Simulation summary

Within PBE+D3(BJ), Sn3S5Se (P3m1) is found to have a theoretical density of 4.773 g/cm³, a mean nearest-neighbor separation of 2.602 angstrom, an a of 3.696 angstrom and a mean distance d_avg of the 6 nearest atoms from the Sn site of 2.607 angstrom.

Within PBE, InGaSe3 (indium gallium selenide) (R-3) is found to have a theoretical density of 5.725 g/cm³, a mean nearest-neighbor separation of 2.619 angstrom, an a of 6.783 angstrom, a cell length c of 18.41 angstrom and a mean distance d_avg of the 4 nearest atoms from the Se site of 2.724 angstrom.

Within PBEsol, Mg6SiO8 (P6_3mc) is found to have a theoretical density of 2.411 g/cm³, a mean nearest-neighbor separation of 1.830 angstrom, an a of 6.740 angstrom, a cell length c of 10.57 angstrom and a mean distance d_avg of the 2 nearest atoms from the Mg site of 1.967 angstrom.

Within rev-vdW-DF2, CuBiS2 (copper bismuth sulfide) (P3m1) is found to have a theoretical density of 5.986 g/cm³, a mean nearest-neighbor separation of 2.412 angstrom, an a of 3.883 angstrom, a cell length c of 7.151 angstrom and a mean distance d_avg of the 3 nearest atoms from the Cu site of 2.283 angstrom. As measured, CuBiS2 (emplectite, Pnma) has a density of 6.38 g/cm³.

Within PBEsol, magnesium difluoride (MgF2) (Pbcn) is found to have a theoretical density of 3.183 g/cm³, a mean nearest-neighbor separation of 1.973 angstrom, an a of 4.608 angstrom, a unit-cell parameter b of 5.570 angstrom, a cell length c of 5.065 angstrom and a mean distance d_avg of the 6 nearest atoms from the Mg site of 2.002 angstrom. In the lab, MgF2 (sellaite, P42/mnm) shows a density of 3.18 g/cm³.

K2MnF4 (I4/mmm) was studied in PBEsol, where its theoretical density equals 3.021 g/cm³, its mean nearest-neighbor separation equals 2.227 angstrom, its a equals 4.189 angstrom, its cell length c equals 13.10 angstrom and its mean distance d_avg of the 6 nearest atoms from the Mn site equals 2.096 angstrom. In the lab, K2MnF4 (I4/mmm) shows a density of 3 g/cm³ (K2NiF4 type, pycnometry) and a = 4.166, c = 13.217 Å (K2NiF4 type, tetragonal, single crystal, 298 K, X-ray diffraction).

TaWMo2P4 (P3m1) was studied in PBEsol, where its theoretical density equals 8.809 g/cm³, its mean nearest-neighbor separation equals 2.401 angstrom, its a equals 2.994 angstrom, its cell length c equals 16.53 angstrom and its mean distance d_avg of the 4 nearest atoms from the P site equals 2.426 angstrom.

Ga2NP (P3m1) was studied in r²SCAN, where its theoretical density equals 4.907 g/cm³, its mean nearest-neighbor separation equals 2.067 angstrom, its a equals 3.514 angstrom, its cell length c equals 5.837 angstrom and its average distance from the Ga site to its first coordination shell equals 2.123 angstrom.

ordered PdGe0.25Si0.75 (R3) was studied in PBEsol, where its theoretical density equals 8.410 g/cm³, its mean nearest-neighbor separation equals 2.547 angstrom, its a equals 6.795 angstrom, its cell length c equals 8.630 angstrom and its mean distance d_avg of the 13 nearest atoms from the Pd site equals 2.792 angstrom.

Cs5NaSe3 (cesium sodium selenide) (P-62m) was studied in PBEsol, where its theoretical density equals 3.867 g/cm³, its mean nearest-neighbor separation equals 3.226 angstrom, its a equals 9.516 angstrom, its cell length c equals 5.063 angstrom and its average distance from the Cs site to its first coordination shell equals 3.652 angstrom.

CeIrSi3 (I4mm) was studied in PBE, where its theoretical density equals 7.842 g/cm³, its mean nearest-neighbor separation equals 2.518 angstrom, its a equals 4.241 angstrom, its cell length c equals 9.809 angstrom and its mean distance d_avg of the 17 nearest atoms from the Ce site equals 3.249 angstrom. In the lab, it shows a = 4.252, c = 9.715 Å.

Within PBEsol, IrAl3 intermetallic (Pm-3m) is found to have a theoretical density of 7.960 g/cm³, a mean nearest-neighbor separation of 2.721 angstrom, an a of 3.848 angstrom and a mean distance d_avg of the 12 nearest atoms from the Ir site of 2.721 angstrom.

TaHfC2 (tantalum hafnium carbide) (P-6m2) was studied in r²SCAN, where its theoretical density equals 12.78 g/cm³, its mean nearest-neighbor separation equals 2.243 angstrom, its a equals 5.227 angstrom, its cell length c equals 6.320 angstrom and its average distance from the Hf site to its first coordination shell equals 2.412 angstrom. As measured, Ta0.5Hf0.5C (alloy, rock salt, Fm-3m) has a density of 13.6 g/cm³ (X-ray diffraction).

Within PBEsol, tetragonal hafnium(II) hydride is found to have a theoretical density of 11.84 g/cm³, a mean nearest-neighbor separation of 2.027 angstrom, an a of 3.460 angstrom, a cell length c of 4.229 angstrom and a mean distance d_avg of the 8 nearest atoms from the Hf site of 2.027 angstrom. Measurements on HfH2 (I4/mmm) find a density of 11.4 g/cm³ and a = 4.882 Å (tetragonal, 298 K, face-centred tetragonal cell).

WReS2Se2 (P3m1) was studied in PBE+D3(BJ), where its theoretical density equals 8.967 g/cm³, its mean nearest-neighbor separation equals 2.443 angstrom, its a equals 3.187 angstrom, its cell length c equals 12.47 angstrom and its mean distance d_avg of the 6 nearest atoms from the W site equals 2.469 angstrom.

Al3GaAs4 (P-43m) was studied in PBEsol, where its theoretical density equals 4.100 g/cm³, its mean nearest-neighbor separation equals 2.455 angstrom, its a equals 5.671 angstrom and its mean distance d_avg of the 4 nearest atoms from the As site equals 2.456 angstrom.